| compound | symmetry | system | functional | remark | result | experiment |
|---|---|---|---|---|---|---|
| Y2AuMg | Fm-3m | +2% biaxial strain in the (111) plane | DFT (PBEsol) | - | volume 24.4 Å³/atom | - |
| In3PAsSb | Pm | -1.2% uniaxial strain along [100] | PET-MAD-S 1.6+D3(BJ) (machine-learned potential) | - | volume 28.9 Å³/atom | - |
| Ru3Ag2Co2 | C2/m | - | DFT (r2SCAN) | doubtful: it includes the strain energy of another functional's geometry | formation energy per atom 0.42 eV per atom | - |
| TiRu4Ge3 | I4/mmm | - | hybrid DFT (HSE06) | - | volume 13.5 Å³/atom | - |
| manganese sulfate | Cmcm | -1.2% (001) biaxial strain | DFT (r2SCAN) | - | volume 11.9 Å³/atom | unstrained MnSO4 (Cmcm): volume = 12.09 Å³/atom (diffraction) |
| Ti2PSb | P63/mmc | - | PBEsol+DMFT | - | long-time d-shell moment in the paramagnet (maximum over sites) 0.094 μ_B; maximum equal-time d-shell moment 1.629 μ_B; quasiparticle mass enhancement 1.170 | - |
| AuAg4NiSn2 | Amm2 | - | DFT (PBEsol) | - | formation energy per atom -0.02 eV per atom | - |
| Zr3W2 | I4/mmm | +1.6% uniaxial strain along [001] | hybrid DFT (HSE06) | - | volume 20.1 Å³/atom | - |
| marcasite-type iron diselenide | - | - | GW (G₀W₀@PBE) | - | calculated lowest direct bandgap 0.944 eV | - |
| ReHfSe4 | Cmmm | - | rMS-RPBEl | - | formation energy per atom -0.34 eV per atom | - |
| CoPtCu2Al4 | P4mm | - | SevenNet-0 (machine-learned potential) | - | lowest zone-center optical phonon frequency (negative if imaginary) 46.20 cm^-1 | - |
| Y3GaO6 | Cmc21 | -1% (001) biaxial strain | hybrid DFT (HSE06) | - | maximum first-shell bond length around yttrium 2.563 Å; out-of-plane strain normal to (001) 0.579 % | - |
| W2CrMn | Fm-3m | - | DFT (PBEsol) | - | electronic DOS in a window of about ±0.2 eV centered on the Fermi energy 0.841 states/eV per atom; avg. Fermi velocity v_F 3.247 10⁵ m/s; C12 217.0 GPa; C44 121.4 GPa | - |
| ThPb | R-3m | - | DFT (PBEsol) | - | formation energy per atom -0.23 eV per atom | - |
| ordered Sr0.5Ca0.5Se2 | Cmmm | - | hybrid DFT (HSE06) | doubtful: it includes the strain energy of another functional's geometry | energy difference ΔE with respect to the C2/m ordered configuration -3.628 meV atom⁻¹ | - |
| Sc3Ir2Zn | P4/mmm | - | DFT-LDA | - | electronic DOS in a window of about ±0.2 eV centered on the Fermi energy 0.392 states/eV per atom | - |